orthorhombic CuAgRuTa [Pmmm] / GGA-PBEsol / Hill-averaged Poisson ratio: 0.372 / v_L (polycrystal): 4.730 km s⁻¹ / isotropic aggregate V_S: 2.137 km s⁻¹ / θ_D from the mean sound velocity: 293.5 K
cubic ordered KCd₀.₅Zn₀.₅F₃ [Fm3̄m] / GGA-PBEsol / Hill-averaged Poisson ratio: 0.335 / v_L (polycrystal): 5.066 km s⁻¹ / isotropic aggregate V_S: 2.522 km s⁻¹ / θ_D from the mean sound velocity: 341.9 K
PtCu2Al [P2/m] / GGA-PBEsol / Hill-averaged Poisson ratio: 0.340 / v_L (polycrystal): 4.921 km s⁻¹ / isotropic aggregate V_S: 2.423 km s⁻¹ / θ_D from the mean sound velocity: 344.3 K
cubic Fe₄PdCr [F4̄3m] / PET-OMat-S (machine-learned potential) / Hill-averaged Poisson ratio: 0.248 / v_L (polycrystal): 5.475 km s⁻¹ / isotropic aggregate V_S: 3.170 km s⁻¹ / θ_D from the mean sound velocity: 451.1 K
RbKO [F-43m] / LDA / Hill-averaged Poisson ratio: 0.348 / v_L (polycrystal): 3.786 km s⁻¹ / isotropic aggregate V_S: 1.828 km s⁻¹ / θ_D from the mean sound velocity: 219.7 K
cubic ZnPt₆Sb [Fm3̄m] / SG4 / Hill-averaged Poisson ratio: 0.366 / v_L (polycrystal): 4.274 km s⁻¹ / isotropic aggregate V_S: 1.966 km s⁻¹ / θ_D from the mean sound velocity: 265.5 K
orthorhombic GaCuCaSr [Amm2] / GGA-PBEsol / Hill-averaged Poisson ratio: 0.354 / v_L (polycrystal): 3.353 km s⁻¹ / isotropic aggregate V_S: 1.592 km s⁻¹ / θ_D from the mean sound velocity: 178.4 K
cubic Mg₃AsCl₃ [Pm3̄m] / GGA-PBEsol / Hill-averaged Poisson ratio: 0.231 / v_L (polycrystal): 5.858 km s⁻¹ / isotropic aggregate V_S: 3.465 km s⁻¹ / θ_D from the mean sound velocity: 415.5 K
orthorhombic In₃Au [Pmm2] / GGA-PBEsol / Hill-averaged Poisson ratio: 0.452 / v_L (polycrystal): 2.580 km s⁻¹ / isotropic aggregate V_S: 0.761 km s⁻¹ / θ_D from the mean sound velocity: 91.51 K
TiRuIrGa [F-43m] / GGA-PBEsol / Hill-averaged Poisson ratio: 0.284 / v_L (polycrystal): 5.835 km s⁻¹ / isotropic aggregate V_S: 3.205 km s⁻¹ / θ_D from the mean sound velocity: 443.4 K
cubic TaZr₃C [Pm3̄m] / HISS / Hill-averaged Poisson ratio: 0.260 / v_L (polycrystal): 5.861 km s⁻¹ / isotropic aggregate V_S: 3.338 km s⁻¹ / θ_D from the mean sound velocity: 415.9 K
cubic RuO₂ [Pa3̄] / r²SCAN / Hill-averaged Poisson ratio: 0.276 / v_L (polycrystal): 8.253 km s⁻¹ / isotropic aggregate V_S: 4.594 km s⁻¹ / θ_D from the mean sound velocity: 719.9 K [experimental value: RuO2 (P42/mnm): Debye temperature 587 K (single crystal, calorimetric, T^3 term of specific heat)]